DFT results

crystal; symmetry; system; theory; remark; result; expt.
Ba2Sn3O8 (110); No. 12; 5.7 Å film; hybrid DFT (HSE06); -; "average nearest-neighbour interatomic distance 2.101 angstrom; geometric slab thickness excluding atomic radii 3.946 angstrom; shortest interatomic distance 1.924 angstrom"; -
BaGdO3 (10-10); No. 167; 7.1 Å film; hybrid DFT (HSE06); -; EA 3.76 eV; -
MgScPd4Sn2; R-3m; -; DFT-PBEsol; -; "DOS within ~0.2 eV of E_F 0.433 states/eV per atom; shear modulus (VRH average) 39.41 GPa; VRH Young's modulus 107.7 GPa; C11 207.1 GPa; C12 106.7 GPa; C13 89.52 GPa"; -
HfSn2S2Se4; No. 12; freestanding sheet, 2 layers; HSE06+D3; -; calculated VBM–CBM gap 1.06 eV; -
Pt8Sn (001); No. 139; 5.9 Å film; hybrid DFT (HSE06); -; DOS within ~0.2 eV of E_F 0.599 states/eV per atom; -
Au4Zn3In; No. 123; V_{Zn}⁰ defect (site 2 of 3), 32-atom cell; DFT (r2SCAN); -; "average nearest-neighbor outward relaxation at the defect site -0.104 angstrom; maximum host-atom displacement Δr_max 0.108 angstrom"; -
InSb2O4Br; No. 123; Se_{Br} defect, 1 in 4; DFT (r2SCAN); -; substitution energy 2.20 eV; -
Ru5Pt; P-6m2; (11-20) surface, 4.1 Å film; hybrid DFT (HSE06); -; calculated VBM–CBM gap 0.00 eV; -
Ti2Rh6B (111); No. 225; 13.5 Å film; DFT (r2SCAN); -; DOS within ~0.2 eV of E_F 0.777 states/eV per atom; -
α-TeO2 (101); No. 92; 12.2 Å film; HISS; -; calculated VBM–CBM gap 4.27 eV; bulk TeO2 (P41212): band gap = 3.58 eV (powder, 295 K, diffuse reflectance)
Ca2CrPO7; No. 8; V_{O}⁰ defect (site 2 of 5), 33-atom cell; HISS; doubtful; calculated maximum gap around the Fermi energy 3.163 eV; -
MnPd2Au; No. 123; Mg_{Mn} defect, 25% Mg; hybrid DFT (HSE06); -; "DOS within ~0.4 eV of E_F 0.263 states/eV per atom; spin polarization around the Fermi energy -5.08 %; net spin magnetic moment per cell 13.92 Bohr magnetons; maximum local spin moment 4.531 Bohr magnetons"; -